Calculations on a neutral C vacancy in AlY₂LaC (space group P4/mmm, No. 123) (periodic cell with 40 atoms) with HSE12s yield a mean density of states in a window of roughly ±0.4 eV centred on EF of 0.335 states/eV per atom.

With HSE06 hybrid DFT, we obtain for cubic AlNaCs₂F₆ an average volume per atom of 16 Å^3/atom. Experimentally, AlNaCs2F6 (R-3m) has a volume of 16.46 Å³/atom (diffraction).

With r2SCAN meta-GGA, we obtain for Ir replacing Cu in C16 CuAl₂ (25% Ir doping) a mean density of states in a window of roughly ±0.4 eV centred on EF of 0.353 states/eV per atom.

Calculations on a neutral Cu-on-Ni antisite in L21 CuNi₂Sb (supercell size: 32 atoms, reference: pure elements) with MACE-MPA-0 (machine-learned potential) yield a ΔEf of 0.5 eV.

Calculations on Pb replacing Ir in A15 IrCr₃ (1/8 substitution) with HSE06 hybrid DFT yield a mean density of states in a window of roughly ±0.4 eV centred on EF of 0.878 states/eV per atom.

With TM, we obtain for Al₃Mo₂V₂ (space group R-3m, No. 166) a mean density of states in a window of roughly ±0.4 eV centred on EF of 0.623 states/eV per atom.

Calculations on the (101) surface of Nb4Mo (space group I4/m) (8.8 Å film) with optB88-vdW (remark: doubtful: it includes the strain energy of another functional's geometry) yield a surface energy σ of 2.8 J m-2.

Calculations on the (010) surface of In6Ga2Bi (space group C2/m) (4.7 Å film) with DFT-LDA yield an electron work function of 4.1 eV.

With r2SCAN+D3(BJ)-ATM, we obtain for the (010) surface of In₄AsSb₃ (space group C2/m, No. 12) (4.2 Å thick) an electron work function of 4.7 eV.

Calculations on a neutral Sc vacancy (site 3 of 5) in Al₃GaSc₁₂ (space group P4/mmm, No. 123) (supercell size: 32 atoms, reference: pure elements) with GGA-PBEsol yield a ΔEf of 1.7 eV.

With r2SCAN meta-GGA, we obtain for Fr₄OCl₂ (space group I4/mmm, No. 139) a formation enthalpy of -1.6 eV per atom.

Calculations on a neutral H vacancy in Cs₄HF₃ (space group Pm-3m, No. 221) (periodic cell with 32 atoms) with r2SCAN meta-GGA yield an average outward movement of the atoms coordinating the defect site of 0.056 Å and a displacement d_max of the most displaced host atom of 0.056 Å.

Calculations on the (110) surface of La2NiSn4 (space group Amm2) (6.4 Å film) with HSE06 hybrid DFT yield an electron work function of 3.8 eV.

With HISS+SOC, we obtain for the (100) surface of IrBaGe (space group P4/nmm, No. 129) (4.2 Å thick) (remark: doubtful) a mean density of states in a window of roughly ±0.2 eV centred on EF of 0.840 states/eV per atom.

With SevenNet-0+D3(BJ) (machine-learned potential), we obtain for a neutral N vacancy (3-fold site) in SrN6 (space group Fddd) (56-atom cell, N-rich) (remark: doubtful) a ΔEf of -0.5 eV.

Calculations on Pt5Ag3 (space group Cm) with r2SCAN meta-GGA yield a mean density of states in a window of roughly ±0.4 eV centred on EF of 0.708 states/eV per atom.

Calculations on a neutral Rh-on-Al antisite in Al₂Cu₂PtRhTi₂ (space group P-4m2, No. 115) (periodic cell with 32 atoms) with rev-vdW-DF2 yield a mean density of states in a window of roughly ±0.4 eV centred on EF of 0.630 states/eV per atom.

Calculations on Sn₃In₅Au₄ (space group I-42m, No. 121) with HSE06 hybrid DFT yield a calculated band gap Eg of 0.0 eV.

With HSE06 hybrid DFT, we obtain for Fe replacing Cu in Cu₆CaO₈ (space group Fm-3m, No. 225) (1/24 substitution) a total magnetization of the cell of 3 μ_B and a max. atomic spin moment ms of 2.646 μ_B.

With GGA-PBEsol, we obtain for a neutral Zn vacancy in RhZnScO₄ (space group Imma, No. 74) (periodic cell with 28 atoms) (remark: doubtful: the moment doesn't fit the electron count, so bands are partly filled on this k-mesh) a total magnetization of the cell of 1.174 μ_B and a max. atomic spin moment ms of 0.208 μ_B.

With HSE06 hybrid DFT, we obtain for the (010) surface of Ta₂TiSe₄ (space group C2/m, No. 12) (8.5 Å thick) (remark: doubtful: it includes the strain energy of another functional's geometry) a surface energy σ of 1.0 J m-2.

Calculations on a 2D sheet of In₃SeF₇ with GGA-PBEsol (remark: doubtful) yield an electron affinity χ of 4.5 eV.

With GGA-PBEsol, we obtain for a neutral F vacancy (site 3 of 3) in AgHgF6 (space group P-1) (32-atom cell) an average outward movement of the atoms coordinating the defect site of 0.013 Å and a displacement d_max of the most displaced host atom of 0.407 Å.

Calculations on Hg2Zn3Se2STe2 (space group Cm) with r2SCAN meta-GGA yield an alloy formation enthalpy from the Cm parent compounds Hg₂Zn₃Se₃Te₂ and Hg₂Zn₃S₃Te₂ of 0.165 meV per atom.